Computed values

| formula | symmetry | system | observed | theory | volume [Å³/atom] |
|---|---|---|---|---|---|
| 2H-WSe2 | - | +4.5% (0001) biaxial strain | unstrained WSe2 (P63/mmc): volume 20.26 Å³/atom (diffraction) | rVV10 | 23 |
| Sn2Ni | Fm-3m | - | - | OFR2 | 20 |
| Ni2CuSn | I4/mmm | - | Ni2CuSn (Fm-3m): volume 13.05 Å³/atom (diffraction) | r2SCAN | 13 |
| Sn2PbSiO8 | Imm2 | - | - | PBEsol | 11 |
| Mg4ZnO5 | C2/m | - | - | PET-MAD-S 1.6 (machine-learned potential) | 9 |
| InScY2N4 | Cmmm | at 7.5 GPa | - | PET-MAD-S 1.6 (machine-learned potential) | 13 |
| InCu4Mn | F-43m | +1% [110] uniaxial strain | - | PET-OMat-S (machine-learned potential) | 14 |
| In5NP4 | R3m | -3% [0001] uniaxial strain | - | HISS | 23 |
| In2ScYN4 | R-3m | -0.8% [0001] uniaxial strain | - | r2SCAN | 13 |
| Sc2Y2As3S | Cmmm | - | - | HSE06 | 22 |
| ZrTiSe4 | P2/m | - | volume 23.13 Å³/atom (diffraction) | r2SCAN+D3(BJ) | 24 |
| K2CsOCl | P4/mbm | - | - | PBEsol | 29 |
| PbCaSe2 | P4/mmm | - | - | PBEsol | 27 |
| Mg2Zn3Se4Te | Imm2 | at 8 GPa | - | LDA | 22 |
| FeMg2H6 | Fm-3m | - | volume 7.38 Å³/atom (diffraction) | PBEsol | 7 |
| W2Sr3O9 | R-3m | - | - | SOGGA | 13 |